Calculated properties

Measurements on unstrained Fe3Sn (P63/mmc) find a volume of 13.98 Å³/atom (diffraction). When D019 Fe3Sn in P63/mmc (-1% uniaxial strain along [1-100]) is calculated with PET-OMat-S (machine-learned potential), the atomic volume is 13.8 Å^3/atom.